First-principles data

As measured, Y5Sn3 (P63/mcm) has a = 8.902, c = 6.536 Å (hexagonal, hP16). When Y5Sn3 (space group P63/mcm) is calculated with revPBE, the lattice constant a is 9.030 Å and the lattice constant c is 6.631 Å.
Experimentally, LuC2 (I4/mmm) has a = 3.563, c = 5.964 Å (CaC2 type, 297 K, neutron diffraction). We ran SCAN on CaC2-type LuC₂ (space group No. 139) and found that its lattice constant a is 3.546 Å and its lattice constant c is 6.011 Å.
Experiment gives Ba2YInTe5 (Cmc21) a = 4.514, b = 20.087, c = 14.093 Å (153 K, X-ray diffraction, on the paper's own axes). We ran LAK on Ba2YInTe5 (space group Cmc21) and found that its lattice constant a is 4.634 Å, its lattice constant b is 20.903 Å and its lattice constant c is 14.591 Å.
When fcc Cs is calculated with revPBE+D3, the lattice constant a is 7.800 Å.